Computed values

Within DFT-LDA, NiRhCl₆ (space group #5) is found to have a formation energy of -0.85 eV per atom. Within DFT (PBEsol), CdZn₄S₃Se₂ (space group #160) is found to have a formation energy of -0.70 eV per atom. Within DFT (PBEsol), Pt₃Ni₅Si₄ (space group #156) is found to have a formation energy of -0.57 eV per atom. Within PBE+D3(BJ), BiIn₂SbTe₆ (space group #160) is found to have a formation energy of -0.21 eV per atom. Within DFT-LDA, NbFeSb (space group #216) is found to have a formation energy of -0.39 eV per atom. In2GaAlO6 (space group Cm) was studied in PBE+D3 (remark: doubtful: it includes the strain energy of another functional's geometry), where its formation energy equals -1.88 eV per atom. Within DFT (PBEsol), Mg₃NiC₄ (space group #71) is found to have a formation energy of 0.23 eV per atom. CoCu₂Al₂ (space group #44) was studied in MACE-MPA-0 (machine-learned potential), where its formation energy equals -0.14 eV per atom. NbRh₂CuAl₈ (space group #65) was studied in PW91 (remark: doubtful: it includes the strain energy of another functional's geometry), where its formation energy equals -0.34 eV per atom. GaSiGe₂ (space group #1) (ordering with P1 symmetry, 50% of pairs unlike) was studied in MACE-MPA-0 (machine-learned potential), where its formation energy equals 0.21 eV per atom. Within SevenNet-l3i5 (machine-learned potential), ZrTaN₂ (space group #174) is found to have a formation energy of -1.33 eV per atom. Cs₂BiVO₄ (space group #5) was studied in DFT (r2SCAN) (remark: doubtful: it includes the strain energy of another functional's geometry), where its formation energy equals -1.76 eV per atom. Within revPBE, B2 OsZr is found to have a formation energy of -0.56 eV per atom. Within rVV10, TiZnTe4 (space group P2/m) is found to have a formation energy of -0.31 eV per atom. Sn3Si2C (space group I-4m2) was studied in DFT-LDA, where its formation energy equals 0.54 eV per atom. Within PBE+D3(BJ), VPtS2Se2 (space group P2/m) is found to have a formation energy of -0.52 eV per atom. Within DFT-LDA, Mn3Co (space group Cmmm) is found to have a formation energy of 0.14 eV per atom. TaMoCo₄Ni₂ (space group #38) was studied in PET-OMat-S (machine-learned potential), where its formation energy equals -0.17 eV per atom. Within DFT (PBE), Cr8Co4P11As (space group Pm) is found to have a formation energy of -0.52 eV per atom. Within DFT (PBEsol), MgCdS2 (space group I-42d) is found to have a formation energy of -1.02 eV per atom. Within DFT-LDA, Au5Ag2 (space group R-3m) (remark: doubtful: it includes the strain energy of another functional's geometry) is found to have a formation energy of 0.03 eV per atom. KSnP (space group #186) was studied in DFT (r2SCAN), where its formation energy equals -0.45 eV per atom. Within DFT (PBEsol), Cu2NiSn (space group Fm-3m) is found to have a formation energy of 0.02 eV per atom. Measurements on Cu2NiSn (alloy, Fm-3m) find a formation enthalpy of -56.39 kJ/mol, or -0.1461 eV/atom (298 K, tin solution drop calorimetry). Within rSCAN, Hg7S5Se2 (space group R3m) (remark: doubtful: it includes the strain energy of another functional's geometry) is found to have a formation energy of -0.21 eV per atom. Li₂NbOsO₆ (space group #148) was studied in MACE-MPA-0 (machine-learned potential), where its formation energy equals -2.02 eV per atom. Ta₂Si₄C₃Ge₃ (space group #156) was studied in LAK (remark: doubtful: it includes the strain energy of another functional's geometry), where its formation energy equals 0.40 eV per atom. Within DFT (PBE), ZrNb₃O₈ (space group #21) (remark: doubtful: it includes the strain energy of another functional's geometry) is found to have a formation energy of -2.67 eV per atom. Within PET-MAD-S 1.6 (machine-learned potential), V₂CSi (space group #166) is found to have a formation energy of -0.53 eV per atom. Within DFT (r2SCAN), Ti₂Ir₃Pt₃B₂ (space group #99) is found to have a formation energy of -0.47 eV per atom. Y₃ScIn₂N₆ (space group #47) was studied in DFT-LDA (remark: doubtful: it includes the strain energy of another functional's geometry), where its formation energy equals -1.43 eV per atom. Within DFT (PBEsol), Mn2PCl (space group R3m) (remark: doubtful: it includes the strain energy of another functional's geometry) is found to have a formation energy of -0.27 eV per atom. YHfRu2 (space group P4/mmm) was studied in DFT (PBE), where its formation energy equals -0.55 eV per atom.